Benchmark for BiSI (Pnma)

Formation energy. Calculations give -0.416 eV/atom with PBE, -0.476 eV/atom with r2SCAN+rVV10, -0.482 eV/atom with HSE06+D3 and -0.475 eV/atom with r²SCAN. Measurements give -120 kJ/mol, or -0.42 eV per atom (formation enthalpy, at 298 K, by electromotive force measurements).

Band gap. Calculations give 2.17 eV with r²SCAN, 2.43 eV with HSE06+D3, 2.42 eV with HSE06, 1.73 eV with rev-vdW-DF2, 1.85 eV with PBE, 2.59 eV with HSE06@PBE, 1.83 eV with PW91 and 1.96 eV with r2SCAN+rVV10. Experiment gives 1.63 eV (band-edge photoluminescence peak at room temperature), 1.5 eV (powder, room-temperature diffuse reflectance) and 1.58 eV (optical gap, light polarised E perpendicular to c).

Direct gap. Calculations give 2.02 eV with r2SCAN+rVV10, 2.63 eV with HSE06@PBE, 2.23 eV with r²SCAN, 2.45 eV with HSE06+D3, 1.91 eV with PBE, 2.58 eV with HSE06 and 1.89 eV with PW91. In the lab it is 1.63 eV (smallest direct gap, room-temperature photoluminescence peak).

Density. Calculations give 5.99 g/cm³ with rev-vdW-DF2, 5.96 g/cm³ with r2SCAN+rVV10, 5.8 g/cm³ with PBE and 7.11 g/cm³ with HSE06+D3. Experiment gives 6.6 g/cm³ (paraelectric phase I), 6.87 g/cm³ (298 K, X-ray) and 6.75 g/cm³ (paraelectric phase I, X-ray density).

Volume. Calculations give 33.99 Å³/atom with rev-vdW-DF2, 33.95 Å³/atom with r2SCAN+rVV10, 28.63 Å³/atom with HSE06+D3 and 35.08 Å³/atom with PBE. Experiment gives 29.62 Å³/atom (diffraction).